Calculated properties

Q: What does DFT-HSE06 give for InAl3P2As2 (Cmm2, No. 35)?
A: The formation enthalpy is -0.6 eV per atom.

Q: What does DFT (LDA) give for beta-CoGa (at 10 gigapascals)?
A: The density of electronic states g(E) within roughly 0.2 eV on either side of the Fermi level is 0.664 states/eV per atom and the mean Fermi velocity ⟨v_F⟩ is 2.799 10⁵ m/s.

Task: estimate the TASK result for BeCd3S4 (I-42m, No. 121).
Answer: directional harmonic mean hole mass ⟨1/m_h*⟩⁻¹ 0.499 m0

Q: What does rVV10 give for C8H6Te2 (P21/c) (at 2 GPa) (remark: doubtful)?
A: The m_e* is 1.46 m0.

Q: What does DFT-HSE06 give for Sc4H11F (Cm, No. 8)?
A: The density of electronic states g(E) within roughly 0.4 eV on either side of the Fermi level is 0.024 states/eV per atom.

Task: estimate the DFT-r2SCAN result for nickel germanide (NiGe) (P6_3/mmc, No. 194).
Answer: density of electronic states g(E) within roughly 0.2 eV on either side of the Fermi level 0.460 states/eV per atom and mean Fermi velocity ⟨v_F⟩ 7.040 10⁵ m/s

Q: What does HSE06+D3(BJ) give for SnPt4S7Se3 (P3m1, No. 156) (remark: doubtful: it includes the strain energy of another functional's geometry)?
A: The formation enthalpy is -0.5 eV per atom.

Q: What does DFT-r2SCAN give for YZnGa2 (P4/nmm)?
A: The crystal density is 6.183 g/cm^3, the average nearest-neighbor distance ⟨d_NN⟩ is 2.807 Å, the unit-cell parameter a is 4.140 Å, the c lattice constant is 9.204 Å and the average distance from the Ga site to its 8 nearest neighbors is 2.927 Å.

Q: What does HSEsol give for SrAuIn3 (I4mm)?
A: The calculated band gap is 0.0 eV.

Task: estimate the DFT-PBEsol result for Y2GaAl4Si (Amm2, No. 38).
Answer: formation enthalpy -0.5 eV per atom

Q: What does DFT-r2SCAN give for Ca2Pd6Ga (C2/m, No. 12)?
A: The density of electronic states g(E) within roughly 0.2 eV on either side of the Fermi level is 0.326 states/eV per atom.

Task: estimate the DFT-r2SCAN result for In2Ga3Al3Sb8 (P3m1, No. 156) (remark: doubtful: the gap is so narrow that the bands may be inverted).
Answer: m_e* 0.06 m0

Q: What does SG4 give for UWN4 (P4/mmm, No. 123) (remark: without LO-TO splitting)?
A: The highest-frequency Γ mode without LO–TO splitting is 734 cm⁻¹.

Task: estimate the HSE12 result for BaCu2Ga2 (P4/nmm, No. 129).
Answer: volume per atom 22 Å^3/atom

Q: What does DFT (LDA) give for Ba2PtIrSb2 (P-6m2) (remark: without LO-TO splitting)?
A: The highest-frequency Γ mode without LO–TO splitting is 202 cm⁻¹.

Q: What does HSE12 give for La3SnN2 (I4/mmm, No. 139) (with the lattice vectors of La3SnO2)?
A: The calculated band gap is 0.0 eV.

Q: What does rev-vdW-DF2 give for beryllium selenide (BeSe) (P-3m1, No. 164)?
A: The compression modulus is 36 GPa.
In the lab, BeSe (zinc blende (B3), F-43m) shows a bulk modulus of 92.2 GPa (powder, 300 K).

Q: What does sX-LDA give for BaIr2BAs (I4mm) (+1.8% shear strain between [110] and [001])?
A: The calculated band gap is 0.0 eV.

Q: What does EV93 give for AgCdSbS4 (P1)?
A: The directional harmonic mean hole mass ⟨1/m_h*⟩⁻¹ is 4.932 m0.

Q: What does OFR2 give for BaMoAsO6 (P312, No. 149)?
A: The total magnetic moment per atom is 0.1 μ_B/atom.

Task: estimate the MACE-MPA-0 (machine-learned potential) result for HfNb6P4 (P-6m2).
Answer: formation enthalpy -0.9 eV per atom

Task: estimate the DD-RSH-CAM result for carbon dioxide phase III (biaxially strained by +2.25% in the (010) plane, cell otherwise fixed).
Answer: calculated band gap 12.5 eV

Task: estimate the DFT-HSE06 result for MgLa2HfO6 (R-3, No. 148).
Answer: volume per atom 13 Å^3/atom

Q: What does DFT-PBEsol give for Pt6Co5Si (Cmmm)?
A: The density of electronic states g(E) within roughly 0.4 eV on either side of the Fermi level is 1.075 states/eV per atom, the spin polarization near E_F is -59.48 % and the highest spin moment of any atom is 1.895 μ_B.